* LaRu3Sn2 (P6/mmm, no. 191): PBE+rVV10L net magnetic moment μ 0.17 Bohr magnetons per atom
* α-CsPbI3, at 0.5 GPa: PBEsol+D3 average volume per atom 46.6 Å^3/atom; vs expt.: CsPbI3 (Pnma) at ambient pressure: volume 47.46 Å³/atom (295 K, diffraction)